## Au2CaSi2(1 0 0) slab (No. 139)
r2SCAN results
work function Φ: 4.29 eV

## MgMnSi (No. 129)
r2SCAN results
crystallographic density Dx: 3.56 g/cm^3
signed distance to the hull of all other phases (positive above): 33 meV/atom
cohesive energy (E_coh): 3.45 eV atom⁻¹
electronic DOS g(EF): 0.39 per eV per atom

## Hf10N12Sc (No. 12)
r2SCAN results
crystallographic density Dx: 12.09 g/cm^3
signed distance to the hull of all other phases (positive above): -2 meV/atom
cohesive energy (E_coh): 7.39 eV atom⁻¹
electronic DOS g(EF): 0.23 per eV per atom

## Ca2Sb2Sr (No. 164), H_i center
the study of a defect (r²SCAN, against HSE06's band edges) results
defect formation energy (DFE) with EF at the center of the band gap, under defect-favoring growth conditions: 1.31 eV

## Ga2O5SeSr3 (No. 123)
HSE06 results
calculated band gap: 1.68 eV

## Be3Cr(1 1 0) slab (No. 221), NSP calculation
PBE results
γ_surf: 3.53 J m⁻²

## InO4Sb (No. 18)
HSE06 results
calculated band gap: 2.44 eV

## TiN: the TiN(001) surface with 1 Al and 2 H added, structure 08f86a
r2SCAN results
energy difference ΔE with respect to the starting configuration: -7.92 eV

## InLaO3 (No. 74)
r2SCAN results
mean atomic volume: 14.1 Å3/atom
observed: InLaO3 (Pnma): volume = 13.97 Å³/atom (295 K, diffraction)

## −1% strained Si(111) with a mixed 2:1 Cl/CN termination
VASP (PBE) results
energy change upon grafting: -0.383 eV per site
ionisation potential Ip: 6.80 eV
electron affinity χ: 6.32 eV

## O2Th (No. 62)
HSE06 results
mean atomic volume: 13.6 Å3/atom
observed: O2Th (Fm-3m): volume = 14.63 Å³/atom (diffraction)

## La3Mg3Ni2Zn (No. 189)
r2SCAN results
crystallographic density Dx: 5.37 g/cm^3
cohesive energy (E_coh): 3.31 eV atom⁻¹
electronic DOS g(EF): 0.674 per eV per atom

## MoS2: monolayer MoS2 with 3 O and 1 Si added, structure 0bc6d3
Our DFT code (PBEsol) results
energy difference ΔE with respect to the starting configuration: 0.13 eV

## bridged dimer structure H2N–Si(O)–O–Si(NH)–OH
Quantum ESPRESSO (PBE, equivalent core) results
N(1s) core-electron binding energy shift: 0.45 eV
right-atom Si 2p core level shift: 1.91 eV

## BaF4La2O2 (No. 164)
r²SCAN+rVV10 results
crystallographic density Dx: 5.73 g/cm^3
signed distance to the hull of all other phases (positive above): 22 meV/atom
cohesive energy (E_coh): 6.40 eV atom⁻¹

## IrLaSb (No. 62)
r²SCAN+rVV10 results
mean atomic volume: 23.1 Å3/atom

## GaSbO4 (Cmmm)
optB86b-vdW results
magnetization M: 0.00 μ_B/atom

## BiZr2 (No. 139)
PBEsol results
magnetization M: 0.00 μ_B/atom

## CaO3Te (No. 148)
HSE06+D3 results
magnetization M: 0.00 μ_B/atom

## B2LuRu3 (No. 191)
r2SCAN results
magnetization M: 0.00 μ_B/atom

## UAl3Si (P2/m)
r2SCAN results
largest site-resolved magnetic moment: 2.12 Bohr magnetons
net magnetization: 0.00 T
abs((N_↑ − N_↓)/(N_↑ + N_↓)) at EF: 0.0 %
magnetic energy difference ΔE = E_other − EFM (lowest-energy other order): -96 meV per magnetic atom

## rock-salt EuS (Fm-3m)
r2SCAN results
magnetization M: 3.50 μ_B/atom
observed: saturation moment per atom = 3.5 μB (fcc)

## Si: silicon with 2 C, 1 N and 1 H added, and 1 Si removed, structure d12921
Our DFT code (PBEsol) results
energy difference ΔE with respect to the starting configuration: -0.55 eV

## SnSe doped to 10^19 cm⁻³ with thallium and grown at 500 °C with the anion chemical potential a fraction 1 of the way from the anion-poor to the anion-rich limit
VASP (PBEsol with hybrid band edges) results
log10 of the free hole concentration p in cm⁻³: 19.23
compensating charge density (log10 of the value in cm⁻³): 14.14
base-10 logarithm of the equilibrium solubility in cm⁻³: 20.43
supersaturation (μ − μ_sat): -0.483 eV